With r2SCAN, we obtain for Se-site I in ordered MoS₀.₅Se₀.₅Te [P1, #1] (substitution level 1/6) (remark: doubtful: it includes the strain energy of another functional's geometry) an energy of substitution of 1.78 eV. With r2SCAN, we obtain for N-site C (site 2 of 5) in ordered Hf₀.₆Zr₀.₂Ti₀.₂N [R3m, #160] (substitution level 1/20) a unit cell dimension a of 3.182 Å, a cell length c of 38.83 Å, an average nearest-neighbor distance at the 6-coordinate dopant site of 2.257 Å and a volume change per atom of 0.362 %. Calculations on IrSbS [Pca2₁, #29] with PBEsol yield a volume per atom of 18.2 Å^3/atom. As measured, it has a volume of 18.23 Å³/atom (diffraction). With r2SCAN, we obtain for Hf₂ZrVMn₂Si₄ [Cm, #8] a bulk modulus B of 170 GPa. Calculations on NaCrSi₂O₆ pyroxene with HSE06 yield a calculated largest gap near E_F of 4.842 eV, a calculated occupied-unoccupied gap of 4.842 eV and a maximum atom-resolved spin moment of 2.588 Bohr magnetons. As measured, it has an ordered moment of 2.3 μB (for Cr). With HSE06, we obtain for the (001) surface of SrSnF6 [Fm-3m] (13.1 Å film) a mean distance to the closest neighbouring atom of 2.016 Å, a slab thickness between the outermost nuclei of 12.67 Å and a separation of the closest pair of atoms of 1.908 Å. Calculations on a (100) film of TaIr₂Ga (~8 Å thick ({110} of the parent tetragonal lattice), outermost Ga replaced by Cd) with r2SCAN yield a vacuum work function of 4.78 eV. With PET-OMat-S (machine-learned potential), we obtain for Hf3TiIr2Al16 [I4mm] a bulk modulus B of 114 GPa. Calculations on a sheet of ordered HfS₁.₂Se₀.₈ [C2/m, #12] (2L) with rVV10 yield a calculated band-gap energy of 0.85 eV. Experimentally, bulk HfS1.2Se0.8 (alloy, CdI2-type layered hexagonal, P-3m1) has a band gap of 1.66 eV (300 K, optical absorption). Calculations on a neutral missing Al atom in Gd₃AlO₆ [Cmc2₁, #36] (periodic cell with 40 atoms) with PBE0 (remark: doubtful) yield a calculated largest gap near E_F of 3.534 eV, a calculated occupied-unoccupied gap of 0.154 eV, a net μ_spin per cell of 81 Bohr magnetons and a maximum atom-resolved spin moment of 6.929 Bohr magnetons. With r2SCAN, we obtain for a (100) film of SrCuZnGe2 (about 9 Å thick (on the ordered crystal's own axes)) a vacuum work function of 3.82 eV. Calculations on a Sc₄Rh₅In(110) slab [P4/mmm, #123] (d_slab = 9.1 Å) with HSE12 yield a calculated band-gap energy of 0.00 eV. With LDA, we obtain for a Hf₂CuGa₂(100) slab [P4/mbm, #127] (d_slab = 12.7 Å) a mean density of states in a window of roughly ±0.2 eV centred on E_F of 0.508 states/eV per atom. Calculations on the (100) surface of MgCd2S2Se [Imm2] (8.3 Å film) with PBEsol+D3 yield an ionization potential of 6.15 eV. With PBEsol, we obtain for a TiMo₂Ga₂(101) slab [P4/mbm, #127] (d_slab = 9.1 Å) a calculated band-gap energy of 0.00 eV. Calculations on neutral Zn on the Ag site in BaAgZn₂ [R3̄m, #166] (32-atom simulation cell, with respect to the elemental phases) with MACE-MPA-0 (machine-learned potential) yield a formation enthalpy of 0.04 eV. With optB88-vdW, we obtain for Sr₂TaNb₄CO₈ [Fmm2, #42] (middle dopant pair) (remark: doubtful: it includes the strain energy of another functional's geometry) a pair binding energy (negative = bound) of -0.190 eV. With r2SCAN, we obtain for Pd₂Cu₂Sn [C2/m, #12] a volume per atom of 14.7 Å^3/atom. Calculations on the (311) surface of L12 AuCu3 [Pm-3m] (5.6 Å film) with r2SCAN (remark: doubtful) yield a mean density of states in a window of roughly ±0.2 eV centred on E_F of 0.380 states/eV per atom. Calculations on Bi-site Sn in tristrontium dibismuthide [R3̄c, #167] (substitution level 1/12) with r2SCAN+D3(BJ) yield a net μ_spin per cell of 1 Bohr magnetons and a maximum atom-resolved spin moment of 0.380 Bohr magnetons. With PBEsol, we obtain for CuAlSeTe [I212121] a heat of formation of -0.43 eV per atom. Calculations on Ba₄ZnAl [P4/mmm, #123] with optB88-vdW yield a mean density of states in a window of roughly ±0.4 eV centred on E_F of 0.970 states/eV per atom. With HSE06, we obtain for BaTa₂Se₂S₄ [Cm, #8] a calculated density of 5.192 g/cc, a mean distance to the closest neighbouring atom of 2.427 Å, a unit cell dimension a of 11.89 Å, a b-axis lattice constant of 4.720 Å, a cell length c of 9.553 Å and a conventional unit cell angle β of 110.4 degrees. Calculations on Pt-site Cr in PtIn₂ [Fm3̄m, #225] (substitution level 1/8) with PBEsol yield an energy of substitution of 3.04 eV. Calculations on a Ta₄CoAl(101) slab [P4/mcc, #124] (d_slab = 7.8 Å) with EAM (force field) yield a surface energy γ of 1.88 J m-2. With EAM (force field), we obtain for CoPd₂Pt₂Ni₄ [Imm2, #44] a Hill-averaged shear modulus G_H of 55.76 GPa, an E_Hill of 152.9 GPa, a maximum zone-centre vibrational frequency of the computational cell of 243.4 1/cm, a ΔE_mix vs. I4/mmm CoPt₄Ni₄ and I4/mmm CoPd₄Ni₄ of 20.71 meV atom⁻¹, a Poisson's ratio (Voigt–Reuss–Hill average) of 0.371 and a longitudinal sound velocity v_l (polycrystalline) of 4.549 km/s. With HSE06, we obtain for a Ni₃Sn₂Sb(100) slab [Cmcm, #63] (d_slab = 17.7 Å) a calculated band-gap energy of 0.00 eV. Calculations on Bi₂Se₃O₁₀ [C2/c, #15] with HSE06 (remark: doubtful: it includes the strain energy of another functional's geometry) yield a heat of formation of -0.94 eV per atom. With PBEsol, we obtain for the (010) surface of Hg4ZnSe4Te [Imm2] (8.7 Å film) an ionization potential of 5.09 eV. Calculations on a rock-salt lead polonide(001) slab (d_slab = 16.4 Å) with HSE06 yield a calculated band-gap energy of 0.78 eV. With r2SCAN, we obtain for Sc-site Pb (site 2 of 2) in ordered Sc₀.₅In₀.₂₅Al₀.₂₅N [P4mm, #99] (substitution level 1/8) a unit cell dimension a of 3.197 Å, a cell length c of 8.906 Å, an average nearest-neighbor distance at the 6-coordinate dopant site of 2.416 Å and a volume change per atom of 2.875 %. Calculations on arsenic selenide [P3̄m1, #164] with HISS yield a conduction-band effective mass of 0.15 mₑ. As measured, As2Se3 (phase not stated) has an electron mass of 0.36 m_e.